compound & space group & system & functional & remark & result & experiment \\
\hline
Mg$_2$Cd$_2$SSe$_3$ & P3m1, #156 & - & PBEsol & - & lowest optical phonon frequency at Γ (imaginary shown as negative) 30.97 cm⁻¹ & - \\
W2B & I4/mcm & +3% uniaxial strain along [100] & PBEsol & without LO-TO splitting & highest optical phonon frequency at Γ 579 cm⁻¹ & - \\
CuLaS$_2$ & P$\bar{4}$2$_1$m, #113 & - & HSE06 & - & volume per atom 23.5 Å3/atom & CuLaS2 (P21/c): volume 20.70 Å³/atom (diffraction) \\
Ga2AlInN2As2 & Pm & - & vdW-DF3-opt2 & - & formation energy from the elements -0.36 eV atom⁻¹ & - \\
BeZnSi2Sb4 & I-4 & - & r2SCAN & doubtful & static k value 13.7 & - \\
magnesium selenide & Cmc2$_1$, #36 & - & AFQMC & - & E$_{coh}$ 3.595 eV atom⁻¹ & MgSe (phase not stated): cohesive energy 662 kJ/mol (heats of formation) \\
BaSiN2 & I-42d & +2.4% biaxial strain in the (110) plane & PBEsol & without LO-TO splitting & highest optical phonon frequency at Γ 958 cm⁻¹ & - \\
CsCN & Pmmn & - & PBEsol & doubtful & effective mass of electrons 1.01 m_0 & - \\
AlBaGeF & P4/nmm, #129 & - & SevenNet-0 (machine-learned potential) & without LO-TO splitting & highest optical phonon frequency at Γ 266 cm⁻¹ & - \\
RhNb$_4$ & R$\bar{3}$m, #166 & - & vdW-DF-C09 & - & computed band gap 0.00 eV & - \\
YLaO$_2$ & R$\bar{3}$m, #166 & pressurized to 3 GPa & GAM & - & volume per atom 20.7 Å3/atom & - \\
PtPd$_2$V & P4/mmm, #123 & -1.6% biaxial strain parallel to (100) & r²SCAN+SOC & - & net magnetic moment μ 0.34 Bohr magnetons per atom & - \\
MgIn2SnAs4 & I-42m & - & PBEsol & - & volume per atom 27.8 Å3/atom & - \\
TeO2 & Pmc21 & - & B3LYP & - & computed E$_g$^dir 5.107 eV & TeO2 (alpha-TeO2 (paratellurite), P41212): smallest direct gap 3.79 eV (powder, diffuse reflectance spectroscopy) \\
NbTa$_5$C$_4$ & P4/m, #83 & - & HSE06 & - & DOS within ~0.2 eV of E$_F$ 0.323 states/eV per atom & - \\
Ta$_2$VTiC$_4$ & P2/m, #10 & - & PBEsol & - & compression modulus 313 GPa & - \\